Computed values

* BaF4Ge in No. 38: DFT (r2SCAN) formation energy from the elements -3.13 eV atom⁻¹
* Br3H3Hf3STe2 in No. 8: rVV10 (remark: doubtful) effective mass of electrons 0.59 mₑ
* CaZnSn intermetallic in No. 194: DFT (r2SCAN) near-Fermi-level density of states (DOS, window half-width ≈ 0.2 eV) 0.170 states/eV per atom, direction-averaged ωp 1.506 eV, Drude ħω_p (ab-plane component) 1.786 eV, ωp ∥ c 0.647 eV, ρ × λ (directional average) 131.1 10⁻¹⁶ Ω m², (ρλ)_ab 96.32 10⁻¹⁶ Ω m²
* barium tungsten fluoride (BaWF6) in No. 166: DFT (r2SCAN) (remark: doubtful: a missing or small moment may come from starting with too little spin, or none) mass per unit volume 6.075 g/cm³, lattice parameter a 7.731 Å, c lattice constant 6.894 Å
* scandium tantalum oxide (ScTaO4) in No. 36: DFT (PBEsol) volume per atom 12.6 Å³ per atom
* B2 FeSi, under biaxial strain of -2% in the (110) plane: CHGNet 0.3.0 (machine-learned potential) lowest optical-branch frequency at the BZ center (negative for an imaginary mode) 70.38 cm-1
* H4Lu2S2Sr in No. 139, uniaxially strained by -0.5% along [100]: DFT (r2SCAN) lowest optical-branch frequency at the BZ center (negative for an imaginary mode) 71.38 cm-1
* cesium rubidium lithium iodide (CsRbLi2I4) in No. 44, under biaxial strain of +2% in the (100) plane: DFT (PBEsol) strain energy per atom 2.222 meV/atom, mean in-plane stress σ∥ (positive = tensile) 0.441 GPa
* Cd4Zn3S6Se in R3m, +1% biaxial strain in the (0001) plane: hybrid DFT (HSE06) volume per atom 23.8 Å³ per atom
* Hg2CuTi-type CoGeTi2: SevenNet-0 (machine-learned potential) volume per atom 14.2 Å³ per atom
* cobalt aluminum indium germanide (Co4AlIn2Ge) in No. 47, under biaxial strain of +3% in the (001) plane: DFT (r2SCAN) longest center-to-vertex distance in the Co coordination polyhedron 3.100 Å, out-of-plane strain normal to (001) -2.207 %
* B2CdGeO6 in No. 148, keeping the MgB2GeO6 lattice: hybrid DFT (HSE06) calculated energy gap 6.50 eV
* NbW2MoB4 in Amm2: DFT (PBEsol) formation energy from the elements -0.58 eV atom⁻¹
* C4SiTaZr2 in No. 156, under 4.5 GPa: DFT (PBEsol) lowest optical-branch frequency at the BZ center (negative for an imaginary mode) 68.29 cm-1
* HfTeH2 in R3m: PET-MAD-S 1.6 (machine-learned potential) (remark: without LO-TO splitting) highest-frequency Γ mode without LO–TO splitting 1259 cm-1
* AgO2Rb5Te in No. 123: AM05 (remark: doubtful: it includes the strain energy of another functional's geometry) formation energy from the elements -0.93 eV atom⁻¹
* NbAu3 intermetallic in No. 123: DFT (LDA) volume per atom 16.6 Å³ per atom
* Y2NS in P63/mmc, on the lattice of Sc2NS: DFT (r2SCAN) near-Fermi-level density of states (DOS, window half-width ≈ 0.2 eV) 0.289 states/eV per atom
* hafnium palladium silicide (Hf2PdSi2) in No. 71, under 3 GPa: DFT (PBEsol) near-Fermi-level density of states (DOS, window half-width ≈ 0.2 eV) 0.527 states/eV per atom
* SrMg3S4 in P4/mmm: SCAN volume per atom 20.4 Å³ per atom
* strontium molybdenum sulfide (SrMoS4) in No. 88: DFT (r2SCAN) volume per atom 26.3 Å³ per atom
* PbSeSnTe3Zn2 in No. 6: hybrid DFT (HSE06) mean distance between the zinc site and the 4 closest atoms 2.629 Å
* lithium vanadium oxide (Li3VO4) in No. 12: hybrid DFT (HSE06) volume per atom 8.2 Å³ per atom [measured: Li3VO4 (Pmn21): volume = 10.65 Å³/atom (diffraction)]
* rock-salt SrO in Fm-3m, +1.6% biaxial strain in the (001) plane: DFT (r2SCAN) strain energy per atom 5.293 meV/atom, mean in-plane stress σ∥ (positive = tensile) 2.959 GPa
* CaF2-type NiSi2: DFT (PBEsol) near-Fermi-level density of states (DOS, window half-width ≈ 0.4 eV) 0.277 states/eV per atom
* BrCa2CuO2 in No. 166: PET-OMAD-S+D3(BJ) (machine-learned potential) volume per atom 18.0 Å³ per atom
* titanium tin sulfide (TiSnS4) in No. 17: SOGGA calculated energy gap 1.32 eV
* strontium lanthanum aluminum oxide (SrLa2AlO) in No. 123: hybrid DFT (HSE06) bulk elastic modulus 62 GPa
* NaMoO2 in R-3m: DFT (PBEsol) Debye temperature (elastic) 597.9 K
* Zr2W3Al intermetallic in No. 166: DFT (PBEsol) elastic stiffness c33 313.4 GPa, elastic stiffness c44 64.75 GPa, direction-averaged ωp 4.761 eV, Drude ħω_p (ab-plane component) 5.042 eV, ωp ∥ c 4.142 eV, ρ × λ (directional average) 9.571 10⁻¹⁶ Ω m²
* Al2B3N4Sb in No. 44: DFT (PBEsol) near-Fermi-level density of states (DOS, window half-width ≈ 0.2 eV) 0.139 states/eV per atom
* 4H-S2Sn: optB88-vdW lowest optical-branch frequency at the BZ center (negative for an imaginary mode) 31.64 cm-1